When Sr$_{4}$Au$_{4}$AsPBi$_{2}$ [Imm2] is calculated with PBEsol, the cell volume per atom is 26.4 A^3/atom.
In the lab, GeO2 (P42/mnm) shows a volume of 9.23 Å³/atom (diffraction). We ran r2SCAN on argutite (germanium dioxide) and found that its cell volume per atom is 9.3 A^3/atom.
We ran PBEsol on CuGaSeTe [Cc] and found that its cell volume per atom is 24.2 A^3/atom.
We ran MACE-MPA-0 (machine-learned potential) on WMo$_{5}$ [P2/m] and found that its cell volume per atom is 15.7 A^3/atom.
We ran MACE-MPA-0 (machine-learned potential) on Cs$_{4}$SnPb$_{3}$Cl$_{12}$ [Im$\bar{3}$m] and found that its cell volume per atom is 37.5 A^3/atom.
We ran RPBE on hafnium titanate (HfTiO$_{4}$) [Pc] and found that its cell volume per atom is 11.3 A^3/atom.
We ran MACE-MPA-0 (machine-learned potential) on rhombohedral BiAlO3 [R3c] and found that its cell volume per atom is 11.6 A^3/atom.
When HfSnS2Se2 [Pm] is calculated with SevenNet-0+D3(BJ) (machine-learned potential), the cell volume per atom is 23.0 A^3/atom.